Mn2Ir2Al (space group I4/mmm), (107) surface by r²SCAN => work function 4.37 eV
zinc silicon phosphide (ZnSiP2) (space group P-4m2, #115) by LAK => volume 19.4 Å³/atom
wurtzite mercury selenide by r2SCAN+rVV10 => formation energy -0.23 eV/atom [observed: HgSe (F-43m): formation enthalpy -46 kJ/mol (298 K, thermochemical tables)]
Sr5As2S2 (space group C2/m, #12) by r²SCAN => volume 33.9 Å³/atom